Simulation summary

compound; space group; case; theory; remark; result; lab value
Cu₂Co₂N; #123; -; PET-OMat-S (machine-learned potential); -; lowest zone-centre optic mode frequency (negative when imaginary) 71.19 1/cm; -
Sr2PbO4; I4/mmm; at 4 GPa; DFT (PBE); -; "G_Hill 53.15 GPa; VRH Young's modulus 137.7 GPa; C11 199.7 GPa; C12 43.44 GPa; C13 76.65 GPa"; -
Ti₂V₂Si₃Ge; #6; uniaxial strain ∥ [010]: +1%; DFT (r2SCAN); -; atomic volume 14.2 Å^3/atom; -
MnZnSe₂; #12; (001) plane strained biaxially by -2%; PET-OMat-S (machine-learned potential); -; atomic volume 19.4 Å^3/atom; -
GeSb₂S₄; -; nanosheet; DFT-LDA; doubtful: the gap is so narrow that the bands may be crossed or inverted; theoretical minimum direct band gap 0.396 eV; -
Co2Ag2AlSb; P3m1; -; DFT (PBE); -; E_f 0.11 eV atom⁻¹; -
NbMnN; #109; -; DFT (PBEsol); -; theoretical E_gap 0.00 eV; -
ZrBeSi; P63/mmc; +0.75% biaxial strain in the (10-10) plane; WC; -; "strain energy per atom 1.261 meV atom⁻¹; mean in-plane stress σ_∥ (positive = tensile) 2.239 GPa"; -
SnSi₁₁; #156; -; DFT (PBEsol); -; "G_Hill 48.84 GPa; VRH Young's modulus 123.1 GPa; C11 153.2 GPa; C12 58.02 GPa; C13 43.21 GPa; C33 176.9 GPa"; -
HfZrTaN₃; #156; -; PET-OMat-S (machine-learned potential); -; atomic volume 11.5 Å^3/atom; -
MnCo₂Ni₃; #12; -; DFT (PBEsol); -; atomic volume 10.7 Å^3/atom; -
Hf₃P₂S₃; #189; -; RPBE; -; DOS within ~0.2 eV of E_F 0.142 states/eV per atom; -
TiBi₂AlO₆; #146; -; MACE-MPA-0 (machine-learned potential); -; atomic volume 12.1 Å^3/atom; -
L12 Pt3Ga; Pm-3m; -; SevenNet-0 (machine-learned potential); -; atomic volume 15.4 Å^3/atom; Pt3Ga (P4/mbm): volume 14.76 Å³/atom (diffraction)
In2Al3PAs4; Cm; -; DFT (r2SCAN); -; E_f -0.53 eV atom⁻¹; -
NbWS₄; #164; -; rev-vdW-DF2; -; E_f -1.07 eV atom⁻¹; -